Formula & Symmetry & System & Theory & Remark & Result & measured \\
\hline
β-NaFeO2-type magnesium silicon nitride & - & -0.8% biaxial strain in the (001) plane & DFT-PBE & - & volume per atom 11 Å^3/atom & - \\
HfZr3Se8 & C222 & - & DFT-r2SCAN & - & calculated smallest valence-to-conduction band gap at the same k-point 0.266 eV & - \\
trigonal Zn3SSe2 & No. 156 & - & HSE06@PBE & - & calculated smallest valence-to-conduction band gap at the same k-point 2.251 eV & - \\
cubic ScVMnOs & No. 216 & - & DFT-PBE & doubtful & volumetric mass density 9.770 g/cc; average nearest-neighbor distance ⟨d_NN⟩ 2.660 Å; a-axis lattice constant 6.144 Å; average Sc-site bond length (8 nearest neighbors) 2.660 Å & - \\
cubic CuCo4AlSe8 & No. 216 & -0.5% uniaxial strain along [111] & MACE-MPA-0 (machine-learned potential) & - & volume per atom 18 Å^3/atom & - \\
K2SnGeCl6 & Pm & - & DFT-PBEsol & doubtful & reciprocal of the direction-averaged inverse hole effective mass 0.747 m_0 & - \\
kagome LuMn6Sn6 & No. 191 & spins alternating (0001) planes & DFT-PBE & - & magnetic moment per atom 0.0 μB per atom & - \\
montroydite (mercury monoxide) & - & - & DFT (LDA) & - & volume per atom 14 Å^3/atom & volume 16.07 Å³/atom (diffraction) \\
monoclinic Cd2Zn6S6TeSe & No. 6 & +3% biaxial strain in the (100) plane & PET-OMAD-S (machine-learned potential) & - & volume per atom 23 Å^3/atom & - \\
ScInN2 & Cmmm & - & DFT-PBEsol & without LO-TO splitting & maximum zone-center phonon frequency (no LO-TO splitting) 570 cm-1 & - \\
monoclinic HfWO5 & No. 6 & - & DFT-PBEsol & - & reciprocal of the direction-averaged inverse hole effective mass 2.154 m_0 & - \\
SnTiTe4 & P-3m1 & at 6 GPa & r2SCAN+rVV10 & - & volume per atom 26 Å^3/atom & - \\
orthorhombic Pd2SnGe & No. 31 & -2% uniaxial strain along [100] & DFT-r2SCAN & - & volume per atom 18 Å^3/atom & - \\
MoSSe & - & 2D slab & DFT (LDA) & - & m_e* 0.49 m_0 & - \\
rhombohedral Ti8C5 & No. 166 & - & GFN1-xTB (tight binding) & - & volume per atom 12 Å^3/atom & - \\
rhombohedral ScCdInO4 & No. 160 & +2.4% biaxial strain in the (0001) plane & AM05 & - & volume per atom 14 Å^3/atom & - \\